We ran optB86b-vdW on B3Sb2As [#44] and found that its calculated lowest direct bandgap is 1.271 eV.
When a (001)-oriented surface of rocksalt magnesium oxide (6.3 Å film) is calculated with DFT (PBEsol), the calculated lowest direct bandgap is 3.541 eV. In the lab, bulk MgO (magnesia, Fm-3m) shows a band gap of 7.8 eV.
When a (11-20)-oriented surface of Ga2PAs [#156] (9.8 Å film) is calculated with DFT (PBE), the calculated lowest direct bandgap is 1.572 eV. When GaP0.5As0.5 (alloy, F-43m) is measured, the smallest direct gap is 2.04 eV (polycrystal, 1e+17 carriers per cm³, 300 K, electroreflectance).
We ran HSE06@PBE on the (10-10) surface of wurtzite ZnTe [P63mc] (14.8 Å film) and found that its calculated lowest direct bandgap is 2.476 eV. Experiment gives ZnTe (P63mc) a band gap of 2.3 eV (nanostructure, micro-photoluminescence of single nanowires at room temperature).
We ran DFT (PBEsol) on the (110) surface of zinc-blende AlAs [F-43m] (16.1 Å film) and found that its calculated lowest direct bandgap is 1.459 eV. In experiments on bulk AlAs (zincblende, F-43m), the smallest direct gap is 2.95 eV (300 K).
When the (11-20) surface of Ga5P4As [R3m] (3.9 Å film) is calculated with r2SCAN meta-GGA, the calculated lowest direct bandgap is 2.301 eV. In the lab, GaP0.8As0.2 (alloy, F-43m) shows a smallest direct gap of 2.44 eV (polycrystal, 1e+17 carriers per cm³, 300 K, electroreflectance).
When ScGe2SbS5 [#156] is calculated with DFT-LDA, the calculated lowest direct bandgap is 0.804 eV.
We ran HSE06 hybrid DFT on Janus SnSSe and found that its calculated lowest direct bandgap is 2.073 eV.
We ran HSE06@PBE on a (010)-oriented surface of baddeleyite (zirconia) (5.2 Å film) and found that its calculated lowest direct bandgap is 3.652 eV. In experiments on bulk ZrO2 (monoclinic, P21/c), the smallest direct gap is 5.3 eV (electron energy loss spectroscopy).
We ran HSE06@PBE on the (110) surface of Ba2YNbO6 [Fm-3m] (6.0 Å film) and found that its calculated lowest direct bandgap is 3.704 eV. When bulk Ba2YNbO6 (Fm-3m) is measured, the band gap is 3.8 eV (powder, diffuse reflectance).
When a two-dimensional structure of cadmium chloride [#166] (3 layers) is calculated with r2SCAN meta-GGA, the calculated lowest direct bandgap is 4.356 eV. As measured, bulk CdCl2 (R-3m) has a band gap of 6.4 eV (single crystal, near-normal-incidence reflectance).
When a (11-20)-oriented surface of TiSiC2 [#160] (7.9 Å film) is calculated with HSE06 hybrid DFT, the calculated lowest direct bandgap is 1.594 eV.
We ran vdW-DF-cx on a sheet of BiSbBr6 [C2] (1 layer) and found that its calculated lowest direct bandgap is 2.706 eV.
We ran HSE06@PBE on a two-dimensional structure of cadmium zinc chloride (Cd2ZnCl6) [#12] (2 layers) and found that its calculated lowest direct bandgap is 5.201 eV.
When a (001)-oriented surface of alpha-cristobalite silica (8.8 Å film) is calculated with PBE+D3, the calculated lowest direct bandgap is 4.036 eV. Measurements on bulk SiO2 (P42/mnm) find an optical gap of 8.75 eV (single crystal, 290 K, optical absorption threshold).
We ran HSE03 on the (100) surface of TiWO5 [Pmn21] (3.8 Å film) and found that its calculated lowest direct bandgap is 4.001 eV.
When a two-dimensional structure of Sb6Se2Te7 [#12] (1 layer) is calculated with HSE06 hybrid DFT, the calculated lowest direct bandgap is 1.165 eV.
We ran DFT-LDA on a (11-20)-oriented surface of gallium aluminum phosphide (Ga4AlP5) [#160] (7.7 Å film) and found that its calculated lowest direct bandgap is 1.537 eV.
When a (010)-oriented surface of SnGeSb2Te5 [#8] (12.4 Å film) is calculated with DFT (PBE), the calculated lowest direct bandgap is 0.583 eV.
We ran DFT (PBEsol) on Ga5P2As3 [#44] and found that its calculated lowest direct bandgap is 0.885 eV. When GaAs0.6P0.4 (alloy, F-43m) is measured, the band gap is 1.91 eV (300 K).
When the (110) surface of zinc-blende GaSb [F-43m] (8.6 Å film) is calculated with HSE06@PBE, the calculated lowest direct bandgap is 1.579 eV. When bulk GaSb (sphalerite, F-43m) is measured, the band gap is 0.72 eV.
We ran DFT (PBEsol) on a (110)-oriented surface of beta-yttrium disilicate [#12] (5.4 Å film) and found that its calculated lowest direct bandgap is 3.775 eV.
We ran PBE0@PBE on a (100)-oriented surface of matlockite-type BaFCl (8.7 Å film) and found that its calculated lowest direct bandgap is 7.017 eV.
When a sheet of GeBi2Se2Te2 [R3m] (1 layer) is calculated with LAK, the calculated lowest direct bandgap is 1.134 eV.
When MgCdSSe [#160] is calculated with HSE06@PBE, the calculated lowest direct bandgap is 2.245 eV.
When Ga5InP3As3 [#157] is calculated with r2SCAN meta-GGA, the calculated lowest direct bandgap is 0.789 eV.
When a (11-20)-oriented surface of AlInPAs [#160] (4.1 Å film) is calculated with HSE06 hybrid DFT, the calculated lowest direct bandgap is 2.787 eV.
We ran HSE06@PBE on a (11-20)-oriented surface of cesium hexafluoroantimonate [#148] (12.2 Å film) and found that its calculated lowest direct bandgap is 7.396 eV.
We ran DFT (PBE) on a (110)-oriented surface of titanium nickel silicide (TiNiSi) [#216] (3.9 Å film) (remark: doubtful: the gap is so narrow that the bands may be crossed or inverted) and found that its calculated lowest direct bandgap is 0.233 eV.
We ran DFT (PBEsol) on a (100)-oriented surface of gallium aluminum nitride (Ga4AlN5) [#82] (3.5 Å film) and found that its calculated lowest direct bandgap is 1.213 eV. Measurements on Al0.2Ga0.8N (alloy, P63mc) find a band gap of 3.81 eV (film, photoluminescence peak).
We ran HSE06@PBE on the (010) surface of HfO2 [Pca21] (15.1 Å film) and found that its calculated lowest direct bandgap is 5.359 eV. As measured, bulk HfO2 (monoclinic, P21/c) has a smallest direct gap of 5.61 eV (powder, 300 K, diffuse reflectance).
We ran PBEsol+D3(BJ) on a (110)-oriented surface of chalcopyrite silver gallium selenide (8.6 Å film) and found that its calculated lowest direct bandgap is 1.314 eV. Measurements on bulk AgGaSe2 (I-42d) find a band gap of 1.79 eV.